Calculated properties

cubic Rb2S, under 4 GPa
functional: revPBE+D3(BJ)
volume: 33 Å3/atom
measured: Rb2S (Fm-3m) at ambient pressure: volume 37.31 Å³/atom (diffraction)

ScYAlN3 (P3m1)
functional: DFT-LDA
remark: without LO-TO splitting
highest Γ-point phonon frequency: 675 cm^-1

half-Heusler LuPdSb
functional: PET-OMAD-S (machine-learned potential)
bulk modulus B_0: 90 GPa

α-LiFeO2-type LiInO2
functional: PET-OMAD-S (machine-learned potential)
polycrystalline shear modulus in the Voigt-Reuss-Hill approximation: 65.17 GPa
Young's modulus E in the Hill approximation: 164.3 GPa
C11: 230.2 GPa
C12: 107.4 GPa
C13: 76.24 GPa
C33: 120.4 GPa

AlH3 (R-3c), under 1.5 GPa
functional: DFT (PBEsol)
remark: without LO-TO splitting
highest Γ-point phonon frequency: 1943 cm^-1

cubic CdSe (F-43m)
functional: DFT (r2SCAN)
formation energy: -0.8 eV per atom
measured: CdSe (α, P63mc): formation enthalpy -0.74157 eV/atom (298 K)

RbAg3Br4 (Pm-3m)
functional: PET-OMAD-S (machine-learned potential)
volume: 27 Å3/atom

A-La2O3
functional: DFT (PBEsol)
C33: 133.7 GPa
C44: 64.56 GPa
VRH Poisson's ratio: 0.342
isotropic aggregate V_P: 5.192 km s⁻¹
speed of sound (shear waves, polycrystal): 2.547 km s⁻¹
Debye temperature from elastic constants: 337.9 K
measured: Debye temperature 433 K

hcp Mg (P63/mmc)
functional: DFT (PBE)
remark: without LO-TO splitting
highest Γ-point phonon frequency: 263 cm^-1
measured: highest zone-centre phonon 7.23 THz (hcp, 290 K, Γ3+ mode, from force-constant fit to measured phonon data)

Cu (Fm-3m), -0.8% biaxial strain in the (001) plane
functional: DFT (PBEsol)
room-temperature resistivity: 2 μΩ·cm
measured: unstrained Cu (Fm-3m): resistivity 1.67 μΩ cm (pure copper)

tetragonal YC2 (I4/mmm), ε = -3% along [001], all other strain components zero
functional: DFT (r2SCAN)
lowest Γ-point phonon frequency excluding acoustic modes (imaginary reported as negative): 319.2 cm^-1

C-type Lu2Si2O7
functional: PET-OMAD-S (machine-learned potential)
polycrystalline shear modulus in the Voigt-Reuss-Hill approximation: 59.88 GPa
Young's modulus E in the Hill approximation: 157.4 GPa
VRH Poisson's ratio: 0.314
isotropic aggregate V_P: 5.994 km s⁻¹
speed of sound (shear waves, polycrystal): 3.121 km s⁻¹
Debye temperature from elastic constants: 445.4 K
measured: Young's modulus 198 GPa (beta (type C), ceramic, 300 K, nanoindentation)

cubic InP (F-43m), -0.75% [001] uniaxial strain
functional: GLLB-SC
hole effective mass (harmonic mean over directions): 0.181 m_0
measured: unstrained InP (F-43m): hole mass 0.64 m_e (density-of-states)

Cd4TeS3 (Cm)
functional: DFT (PBEsol)
formation energy: -0.5 eV per atom

hcp Hf
functional: DFT (r2SCAN)
room-temperature resistivity: 27 μΩ·cm
measured: resistivity 29.6 μΩ cm (hcp)

CuRh (P4/mmm)
functional: DFT (PBEsol)
ρ_calc: 10.96 g/cc
average nearest-neighbour interatomic distance: 2.603 angstrom
mean nearest-neighbour (NN) distance of rhodium for a coordination number of 12: 2.613 angstrom
mean nearest-neighbour (NN) distance of copper for a coordination number of 12: 2.613 angstrom